Calculated properties

Q: What does Boltzmann equation in PET-MAD (on a structure that the potential relaxed and DFT didn't) give for BiGaAlTe2 (bismuth gallium aluminum telluride) (No. 156) (temperature: 300)?
A: The MLIP-BTE ⟨κ_lat⟩ at 300 K is 5.90 W m-1 K-1, the maximum directional lattice thermal conductivity κ_lat at T = 300 K (BTE with MLIP force constants) is 8.80 W m-1 K-1, the lowest directional lattice thermal conductivity at 300 K from the Boltzmann transport equation with a machine-learning interatomic potential is 0.10 W m-1 K-1, the κ_L,max/κ_L,min at 300 K (MLIP, BTE) is 63.71, the κ_L,avg (300 K, isotopically pure, BTE, MLIP) is 6.30 W m-1 K-1 and the average phonon broadening relative to mode frequency at 300 K from the BTE with a machine-learning force field is 1.1 %.

Task: estimate the Boltzmann equation in PET-MAD, on a structure that the potential relaxed and DFT didn't result for KCaBi intermetallic (No. 129) (temperature: 300).
Answer: MLIP-BTE ⟨κ_lat⟩ at 300 K 1.53 W m-1 K-1, maximum directional lattice thermal conductivity κ_lat at T = 300 K (BTE with MLIP force constants) 1.85 W m-1 K-1, lowest directional lattice thermal conductivity at 300 K from the Boltzmann transport equation with a machine-learning interatomic potential 0.89 W m-1 K-1, κ_L,max/κ_L,min at 300 K (MLIP, BTE) 2.08, κ_L,avg (300 K, isotopically pure, BTE, MLIP) 1.55 W m-1 K-1 and average phonon broadening relative to mode frequency at 300 K from the BTE with a machine-learning force field 2.8 %

Task: estimate the Boltzmann equation in PET-MAD, on a structure that the potential relaxed and DFT didn't result for Rb6Cd8O11 (C2/c) (temperature: 300).
Answer: MLIP-BTE ⟨κ_lat⟩ at 300 K 0.84 W m-1 K-1, κ_L,avg (300 K, isotopically pure, BTE, MLIP) 0.84 W m-1 K-1, average phonon broadening relative to mode frequency at 300 K from the BTE with a machine-learning force field 4.7 %, coherence fraction κ_C/κ_L at 300 K (MLIP, BTE) 43 %, relative weight of the four-phonon channel in the scattering of phonons that carry heat, from MLIP-based Boltzmann transport at 300 K 11 % and phonon mean-free-path at a normalised accumulated thermal conductivity of 0.5 at 300 K (Peierls–Boltzmann equation, ML interatomic potential) 5.0 nm

Q: What does Boltzmann equation in PET-MAD (on a structure that the potential relaxed and DFT didn't) give for half-Heusler ThNiSn (temperature: 300)?
A: The MLIP-BTE ⟨κ_lat⟩ at 300 K is 7.50 W m-1 K-1, the maximum directional lattice thermal conductivity κ_lat at T = 300 K (BTE with MLIP force constants) is 7.50 W m-1 K-1, the lowest directional lattice thermal conductivity at 300 K from the Boltzmann transport equation with a machine-learning interatomic potential is 7.50 W m-1 K-1, the κ_L,max/κ_L,min at 300 K (MLIP, BTE) is 1.00, the κ_L,avg (300 K, isotopically pure, BTE, MLIP) is 7.70 W m-1 K-1 and the average phonon broadening relative to mode frequency at 300 K from the BTE with a machine-learning force field is 1.1 %.

Q: What does Boltzmann equation in PET-MAD, on a structure that the potential relaxed and DFT didn't give for KSrBiO3 (potassium strontium bismuth oxide) (No. 147) (temperature: 300)?
A: The MLIP-BTE ⟨κ_lat⟩ at 300 K is 1.18 W m-1 K-1, the maximum directional lattice thermal conductivity κ_lat at T = 300 K (BTE with MLIP force constants) is 1.30 W m-1 K-1, the lowest directional lattice thermal conductivity at 300 K from the Boltzmann transport equation with a machine-learning interatomic potential is 1.12 W m-1 K-1, the κ_L,max/κ_L,min at 300 K (MLIP, BTE) is 1.16, the κ_L,avg (300 K, isotopically pure, BTE, MLIP) is 1.18 W m-1 K-1 and the average phonon broadening relative to mode frequency at 300 K from the BTE with a machine-learning force field is 7.2 %.

Q: What does Boltzmann equation in PET-MAD, on a structure that the potential relaxed and DFT didn't give for Na2BaSnS4 (sodium barium tin sulfide) (No. 122) (temperature: 300)?
A: The MLIP-BTE ⟨κ_lat⟩ at 300 K is 0.90 W m-1 K-1, the maximum directional lattice thermal conductivity κ_lat at T = 300 K (BTE with MLIP force constants) is 1.05 W m-1 K-1, the lowest directional lattice thermal conductivity at 300 K from the Boltzmann transport equation with a machine-learning interatomic potential is 0.82 W m-1 K-1, the κ_L,max/κ_L,min at 300 K (MLIP, BTE) is 1.28, the κ_L,avg (300 K, isotopically pure, BTE, MLIP) is 0.90 W m-1 K-1 and the average phonon broadening relative to mode frequency at 300 K from the BTE with a machine-learning force field is 5.2 %.

Q: What does Boltzmann equation in PET-MAD, on a structure that the potential relaxed and DFT didn't give for zinc rhodium oxide spinel (temperature: 300)?
A: The MLIP-BTE ⟨κ_lat⟩ at 300 K is 45.93 W m-1 K-1, the maximum directional lattice thermal conductivity κ_lat at T = 300 K (BTE with MLIP force constants) is 45.93 W m-1 K-1, the lowest directional lattice thermal conductivity at 300 K from the Boltzmann transport equation with a machine-learning interatomic potential is 45.93 W m-1 K-1, the κ_L,max/κ_L,min at 300 K (MLIP, BTE) is 1.00, the κ_L,avg (300 K, isotopically pure, BTE, MLIP) is 48.10 W m-1 K-1 and the average phonon broadening relative to mode frequency at 300 K from the BTE with a machine-learning force field is 0.3 %.

Q: What does Boltzmann equation in PET-MAD, on a structure that the potential relaxed and DFT didn't give for TaO2 (tantalum dioxide) (No. 14) (temperature: 300)?
A: The MLIP-BTE ⟨κ_lat⟩ at 300 K is 8.95 W m-1 K-1, the maximum directional lattice thermal conductivity κ_lat at T = 300 K (BTE with MLIP force constants) is 11.00 W m-1 K-1, the lowest directional lattice thermal conductivity at 300 K from the Boltzmann transport equation with a machine-learning interatomic potential is 7.63 W m-1 K-1, the κ_L,max/κ_L,min at 300 K (MLIP, BTE) is 1.44, the κ_L,avg (300 K, isotopically pure, BTE, MLIP) is 8.96 W m-1 K-1 and the average phonon broadening relative to mode frequency at 300 K from the BTE with a machine-learning force field is 1.8 %.

Q: What does Boltzmann equation in PET-MAD, on a structure that the potential relaxed and DFT didn't give for Ac6MoO12 (R-3) (temperature: 300)?
A: The MLIP-BTE ⟨κ_lat⟩ at 300 K is 3.14 W m-1 K-1, the maximum directional lattice thermal conductivity κ_lat at T = 300 K (BTE with MLIP force constants) is 3.65 W m-1 K-1, the lowest directional lattice thermal conductivity at 300 K from the Boltzmann transport equation with a machine-learning interatomic potential is 2.88 W m-1 K-1, the κ_L,max/κ_L,min at 300 K (MLIP, BTE) is 1.27, the κ_L,avg (300 K, isotopically pure, BTE, MLIP) is 3.14 W m-1 K-1 and the average phonon broadening relative to mode frequency at 300 K from the BTE with a machine-learning force field is 3.7 %.

Task: estimate the Boltzmann equation in PET-MAD, on a structure that the potential relaxed and DFT didn't result for BaB2S4 (No. 66) (temperature: 300).
Answer: MLIP-BTE ⟨κ_lat⟩ at 300 K 7.20 W m-1 K-1, maximum directional lattice thermal conductivity κ_lat at T = 300 K (BTE with MLIP force constants) 15.91 W m-1 K-1, lowest directional lattice thermal conductivity at 300 K from the Boltzmann transport equation with a machine-learning interatomic potential 2.78 W m-1 K-1, κ_L,max/κ_L,min at 300 K (MLIP, BTE) 5.72, κ_L,avg (300 K, isotopically pure, BTE, MLIP) 7.46 W m-1 K-1 and average phonon broadening relative to mode frequency at 300 K from the BTE with a machine-learning force field 1.6 %

Q: What does Boltzmann equation in PET-MAD, on a structure that the potential relaxed and DFT didn't give for K4PtS2 (potassium platinum sulfide) (No. 166) (temperature: 300)?
A: The MLIP-BTE ⟨κ_lat⟩ at 300 K is 1.52 W m-1 K-1, the maximum directional lattice thermal conductivity κ_lat at T = 300 K (BTE with MLIP force constants) is 1.54 W m-1 K-1, the lowest directional lattice thermal conductivity at 300 K from the Boltzmann transport equation with a machine-learning interatomic potential is 1.48 W m-1 K-1, the κ_L,max/κ_L,min at 300 K (MLIP, BTE) is 1.04, the κ_L,avg (300 K, isotopically pure, BTE, MLIP) is 1.52 W m-1 K-1 and the average phonon broadening relative to mode frequency at 300 K from the BTE with a machine-learning force field is 4.0 %.

Q: What does Boltzmann equation in PET-OMat, on a structure that the potential relaxed and DFT didn't give for Li2SmCuAs2 (P63mc) (temperature: 300)?
A: The MLIP-BTE ⟨κ_lat⟩ at 300 K is 3.59 W m-1 K-1, the maximum directional lattice thermal conductivity κ_lat at T = 300 K (BTE with MLIP force constants) is 4.27 W m-1 K-1, the lowest directional lattice thermal conductivity at 300 K from the Boltzmann transport equation with a machine-learning interatomic potential is 2.25 W m-1 K-1, the κ_L,max/κ_L,min at 300 K (MLIP, BTE) is 1.90, the κ_L,avg (300 K, isotopically pure, BTE, MLIP) is 3.64 W m-1 K-1 and the average phonon broadening relative to mode frequency at 300 K from the BTE with a machine-learning force field is 2.4 %.

Task: estimate the Boltzmann equation in PET-MAD, on a structure that the potential relaxed and DFT didn't result for RbAlSe2 (rubidium aluminum selenide) (No. 15) (temperature: 300).
Answer: MLIP-BTE ⟨κ_lat⟩ at 300 K 1.02 W m-1 K-1, maximum directional lattice thermal conductivity κ_lat at T = 300 K (BTE with MLIP force constants) 2.22 W m-1 K-1, lowest directional lattice thermal conductivity at 300 K from the Boltzmann transport equation with a machine-learning interatomic potential 0.40 W m-1 K-1, κ_L,max/κ_L,min at 300 K (MLIP, BTE) 5.55, κ_L,avg (300 K, isotopically pure, BTE, MLIP) 1.03 W m-1 K-1 and average phonon broadening relative to mode frequency at 300 K from the BTE with a machine-learning force field 4.8 %

Task: estimate the Boltzmann equation in PET-MAD, on a structure that the potential relaxed and DFT didn't result for BaMg2Sb2 (barium magnesium antimonide) (No. 164) (temperature: 300, grain: 50).
Answer: MLIP-BTE ⟨κ_lat⟩ at 300 K 5.78 W m-1 K-1, maximum directional lattice thermal conductivity κ_lat at T = 300 K (BTE with MLIP force constants) 5.86 W m-1 K-1, lowest directional lattice thermal conductivity at 300 K from the Boltzmann transport equation with a machine-learning interatomic potential 5.62 W m-1 K-1, κ_L,max/κ_L,min at 300 K (MLIP, BTE) 1.04, κ_L,avg (300 K, isotopically pure, BTE, MLIP) 5.87 W m-1 K-1 and average phonon broadening relative to mode frequency at 300 K from the BTE with a machine-learning force field 1.0 %

Task: estimate the Boltzmann equation in PET-MAD, on a structure that the potential relaxed and DFT didn't result for HgCd2Te2I2 (I212121) (temperature: 300).
Answer: MLIP-BTE ⟨κ_lat⟩ at 300 K 0.31 W m-1 K-1, maximum directional lattice thermal conductivity κ_lat at T = 300 K (BTE with MLIP force constants) 0.35 W m-1 K-1, lowest directional lattice thermal conductivity at 300 K from the Boltzmann transport equation with a machine-learning interatomic potential 0.29 W m-1 K-1, κ_L,max/κ_L,min at 300 K (MLIP, BTE) 1.19, κ_L,avg (300 K, isotopically pure, BTE, MLIP) 0.31 W m-1 K-1 and average phonon broadening relative to mode frequency at 300 K from the BTE with a machine-learning force field 5.6 %

Q: What does Boltzmann equation in PET-MAD, on a structure that the potential relaxed and DFT didn't give for LaGaGeI (P-3m1) (temperature: 300)?
A: The MLIP-BTE ⟨κ_lat⟩ at 300 K is 3.48 W m-1 K-1, the maximum directional lattice thermal conductivity κ_lat at T = 300 K (BTE with MLIP force constants) is 5.14 W m-1 K-1, the lowest directional lattice thermal conductivity at 300 K from the Boltzmann transport equation with a machine-learning interatomic potential is 0.16 W m-1 K-1, the κ_L,max/κ_L,min at 300 K (MLIP, BTE) is 31.42, the κ_L,avg (300 K, isotopically pure, BTE, MLIP) is 3.50 W m-1 K-1 and the average phonon broadening relative to mode frequency at 300 K from the BTE with a machine-learning force field is 1.3 %.

Q: What does Boltzmann equation in PET-MAD, on a structure that the potential relaxed and DFT didn't give for CuZn3RhO5 (copper zinc rhodium oxide) (No. 160) (temperature: 300)?
A: The MLIP-BTE ⟨κ_lat⟩ at 300 K is 22.88 W m-1 K-1, the maximum directional lattice thermal conductivity κ_lat at T = 300 K (BTE with MLIP force constants) is 27.25 W m-1 K-1, the lowest directional lattice thermal conductivity at 300 K from the Boltzmann transport equation with a machine-learning interatomic potential is 14.14 W m-1 K-1, the κ_L,max/κ_L,min at 300 K (MLIP, BTE) is 1.93, the κ_L,avg (300 K, isotopically pure, BTE, MLIP) is 24.72 W m-1 K-1 and the phonon mean-free-path at a normalised accumulated thermal conductivity of 0.5 at 300 K (Peierls–Boltzmann equation, ML interatomic potential) is 61.4 nm.

Task: estimate the Boltzmann equation in PET-MAD, on a structure that the potential relaxed and DFT didn't result for Li2B2Se5 (No. 15) (temperature: 300).
Answer: MLIP-BTE ⟨κ_lat⟩ at 300 K 4.28 W m-1 K-1, maximum directional lattice thermal conductivity κ_lat at T = 300 K (BTE with MLIP force constants) 4.84 W m-1 K-1, lowest directional lattice thermal conductivity at 300 K from the Boltzmann transport equation with a machine-learning interatomic potential 3.81 W m-1 K-1, κ_L,max/κ_L,min at 300 K (MLIP, BTE) 1.27, κ_L,avg (300 K, isotopically pure, BTE, MLIP) 4.39 W m-1 K-1 and average phonon broadening relative to mode frequency at 300 K from the BTE with a machine-learning force field 2.5 %

Q: What does Boltzmann equation in PET-MAD, on a structure that the potential relaxed and DFT didn't give for YPO4 (I41/amd) (temperature: 300)?
A: The MLIP-BTE ⟨κ_lat⟩ at 300 K is 16.47 W m-1 K-1, the maximum directional lattice thermal conductivity κ_lat at T = 300 K (BTE with MLIP force constants) is 24.20 W m-1 K-1, the lowest directional lattice thermal conductivity at 300 K from the Boltzmann transport equation with a machine-learning interatomic potential is 12.6 W m-1 K-1, the κ_L,max/κ_L,min at 300 K (MLIP, BTE) is 1.92, the κ_L,avg (300 K, isotopically pure, BTE, MLIP) is 16.50 W m-1 K-1 and the average phonon broadening relative to mode frequency at 300 K from the BTE with a machine-learning force field is 1.0 %.
Experimentally, YPO4 (I41/amd) has a thermal conductivity of 12.02 W/(m K) (polycrystal, 98% dense, 293 K, from thermal diffusivity and specific heat).

Task: estimate the Boltzmann equation in PET-OMat, on a structure that the potential relaxed and DFT didn't result for LiTm2PS2 (No. 160) (temperature: 300).
Answer: MLIP-BTE ⟨κ_lat⟩ at 300 K 6.44 W m-1 K-1, maximum directional lattice thermal conductivity κ_lat at T = 300 K (BTE with MLIP force constants) 8.40 W m-1 K-1, lowest directional lattice thermal conductivity at 300 K from the Boltzmann transport equation with a machine-learning interatomic potential 2.52 W m-1 K-1, κ_L,max/κ_L,min at 300 K (MLIP, BTE) 3.33, κ_L,avg (300 K, isotopically pure, BTE, MLIP) 6.46 W m-1 K-1 and average phonon broadening relative to mode frequency at 300 K from the BTE with a machine-learning force field 2.1 %

Task: estimate the Boltzmann equation in PET-MAD, on a structure that the potential relaxed and DFT didn't result for marcasite-type osmium diphosphide (temperature: 300, grain: 50).
Answer: MLIP-BTE ⟨κ_lat⟩ at 300 K 36.49 W m-1 K-1, maximum directional lattice thermal conductivity κ_lat at T = 300 K (BTE with MLIP force constants) 37.67 W m-1 K-1, lowest directional lattice thermal conductivity at 300 K from the Boltzmann transport equation with a machine-learning interatomic potential 35.46 W m-1 K-1, κ_L,max/κ_L,min at 300 K (MLIP, BTE) 1.06, κ_L,avg (300 K, isotopically pure, BTE, MLIP) 37.17 W m-1 K-1 and average phonon broadening relative to mode frequency at 300 K from the BTE with a machine-learning force field 0.5 %

Task: estimate the Boltzmann equation in PET-MAD, on a structure that the potential relaxed and DFT didn't result for AlRhO3 (R3c) (temperature: 300, grain: 20).
Answer: MLIP-BTE ⟨κ_lat⟩ at 300 K 35.46 W m-1 K-1, maximum directional lattice thermal conductivity κ_lat at T = 300 K (BTE with MLIP force constants) 36.38 W m-1 K-1, lowest directional lattice thermal conductivity at 300 K from the Boltzmann transport equation with a machine-learning interatomic potential 35 W m-1 K-1, κ_L,max/κ_L,min at 300 K (MLIP, BTE) 1.04, κ_L,avg (300 K, isotopically pure, BTE, MLIP) 35.48 W m-1 K-1 and average phonon broadening relative to mode frequency at 300 K from the BTE with a machine-learning force field 0.6 %

Task: estimate the Boltzmann equation in PET-MAD, on a structure that the potential relaxed and DFT didn't result for Sr2Mg12Sn7 intermetallic (No. 174) (temperature: 300).
Answer: MLIP-BTE ⟨κ_lat⟩ at 300 K 1.12 W m-1 K-1, maximum directional lattice thermal conductivity κ_lat at T = 300 K (BTE with MLIP force constants) 1.58 W m-1 K-1, lowest directional lattice thermal conductivity at 300 K from the Boltzmann transport equation with a machine-learning interatomic potential 0.89 W m-1 K-1, κ_L,max/κ_L,min at 300 K (MLIP, BTE) 1.77, κ_L,avg (300 K, isotopically pure, BTE, MLIP) 1.14 W m-1 K-1 and average phonon broadening relative to mode frequency at 300 K from the BTE with a machine-learning force field 2.5 %

Task: estimate the Boltzmann equation in PET-MAD, on a structure that the potential relaxed and DFT didn't result for LiAlSi2S6 (No. 9) (temperature: 300).
Answer: MLIP-BTE ⟨κ_lat⟩ at 300 K 1.35 W m-1 K-1, maximum directional lattice thermal conductivity κ_lat at T = 300 K (BTE with MLIP force constants) 1.78 W m-1 K-1, lowest directional lattice thermal conductivity at 300 K from the Boltzmann transport equation with a machine-learning interatomic potential 0.85 W m-1 K-1, κ_L,max/κ_L,min at 300 K (MLIP, BTE) 2.09, κ_L,avg (300 K, isotopically pure, BTE, MLIP) 1.36 W m-1 K-1 and average phonon broadening relative to mode frequency at 300 K from the BTE with a machine-learning force field 3.6 %

Q: What does Boltzmann equation in PET-OMAD (on a structure that the potential relaxed and DFT didn't) give for Cu3NbS4 (I-42m) (temperature: 300)?
A: The MLIP-BTE ⟨κ_lat⟩ at 300 K is 2.15 W m-1 K-1.
Experiment gives Cu3NbS4 (P-43m) a thermal conductivity of 2.71 W/(m K) (polycrystal, 323 K, laser flash).

Task: estimate the Boltzmann equation in PET-OMAD (on a structure that the potential relaxed and DFT didn't) result for YZnPO (No. 166) (temperature: 300).
Answer: MLIP-BTE ⟨κ_lat⟩ at 300 K 7.80 W m-1 K-1, maximum directional lattice thermal conductivity κ_lat at T = 300 K (BTE with MLIP force constants) 9.00 W m-1 K-1, lowest directional lattice thermal conductivity at 300 K from the Boltzmann transport equation with a machine-learning interatomic potential 5.20 W m-1 K-1, κ_L,max/κ_L,min at 300 K (MLIP, BTE) 1.73, κ_L,avg (300 K, isotopically pure, BTE, MLIP) 8.00 W m-1 K-1 and average phonon broadening relative to mode frequency at 300 K from the BTE with a machine-learning force field 2.0 %

Task: estimate the Boltzmann equation in PET-OMAD (on a structure that the potential relaxed and DFT didn't) result for SrHgS2 (strontium mercury sulfide) (No. 12) (temperature: 300).
Answer: MLIP-BTE ⟨κ_lat⟩ at 300 K 2.10 W m-1 K-1, maximum directional lattice thermal conductivity κ_lat at T = 300 K (BTE with MLIP force constants) 3.70 W m-1 K-1, lowest directional lattice thermal conductivity at 300 K from the Boltzmann transport equation with a machine-learning interatomic potential 0.80 W m-1 K-1, κ_L,max/κ_L,min at 300 K (MLIP, BTE) 4.76, κ_L,avg (300 K, isotopically pure, BTE, MLIP) 2.10 W m-1 K-1 and average phonon broadening relative to mode frequency at 300 K from the BTE with a machine-learning force field 3.7 %

Q: What does Boltzmann equation in PET-MAD (on a structure that the potential relaxed and DFT didn't) give for Na2TlLuO4 (sodium thallium lutetium oxide) (No. 10) (temperature: 300)?
A: The MLIP-BTE ⟨κ_lat⟩ at 300 K is 6.00 W m-1 K-1, the maximum directional lattice thermal conductivity κ_lat at T = 300 K (BTE with MLIP force constants) is 7.90 W m-1 K-1, the lowest directional lattice thermal conductivity at 300 K from the Boltzmann transport equation with a machine-learning interatomic potential is 3.40 W m-1 K-1, the κ_L,max/κ_L,min at 300 K (MLIP, BTE) is 2.34, the κ_L,avg (300 K, isotopically pure, BTE, MLIP) is 6.00 W m-1 K-1 and the average phonon broadening relative to mode frequency at 300 K from the BTE with a machine-learning force field is 3.6 %.

Q: What does Boltzmann equation in PET-MAD, on a structure that the potential relaxed and DFT didn't give for RuSbTe (No. 14) (temperature: 300)?
A: The MLIP-BTE ⟨κ_lat⟩ at 300 K is 16.09 W m-1 K-1, the maximum directional lattice thermal conductivity κ_lat at T = 300 K (BTE with MLIP force constants) is 16.47 W m-1 K-1, the lowest directional lattice thermal conductivity at 300 K from the Boltzmann transport equation with a machine-learning interatomic potential is 15.49 W m-1 K-1, the κ_L,max/κ_L,min at 300 K (MLIP, BTE) is 1.06, the κ_L,avg (300 K, isotopically pure, BTE, MLIP) is 17.13 W m-1 K-1 and the average phonon broadening relative to mode frequency at 300 K from the BTE with a machine-learning force field is 0.3 %.

Q: What does Boltzmann equation in PET-MAD, on a structure that the potential relaxed and DFT didn't give for AgIn2S3Br (No. 44) (temperature: 300)?
A: The MLIP-BTE ⟨κ_lat⟩ at 300 K is 0.84 W m-1 K-1, the maximum directional lattice thermal conductivity κ_lat at T = 300 K (BTE with MLIP force constants) is 0.90 W m-1 K-1, the lowest directional lattice thermal conductivity at 300 K from the Boltzmann transport equation with a machine-learning interatomic potential is 0.73 W m-1 K-1, the κ_L,max/κ_L,min at 300 K (MLIP, BTE) is 1.23, the κ_L,avg (300 K, isotopically pure, BTE, MLIP) is 0.84 W m-1 K-1 and the average phonon broadening relative to mode frequency at 300 K from the BTE with a machine-learning force field is 5.5 %.

Q: What does Boltzmann equation in PET-MAD, on a structure that the potential relaxed and DFT didn't give for Zn2Pd3O8 (C2/m) (temperature: 300)?
A: The MLIP-BTE ⟨κ_lat⟩ at 300 K is 24.85 W m-1 K-1, the maximum directional lattice thermal conductivity κ_lat at T = 300 K (BTE with MLIP force constants) is 34.11 W m-1 K-1, the lowest directional lattice thermal conductivity at 300 K from the Boltzmann transport equation with a machine-learning interatomic potential is 9.46 W m-1 K-1, the κ_L,max/κ_L,min at 300 K (MLIP, BTE) is 3.61, the κ_L,avg (300 K, isotopically pure, BTE, MLIP) is 25.72 W m-1 K-1 and the average phonon broadening relative to mode frequency at 300 K from the BTE with a machine-learning force field is 0.9 %.

Q: What does Boltzmann equation in PET-OMAD (on a structure that the potential relaxed and DFT didn't) give for sulvanite Cu3NbTe4 (P-43m) (temperature: 300)?
A: The MLIP-BTE ⟨κ_lat⟩ at 300 K is 4.58 W m-1 K-1.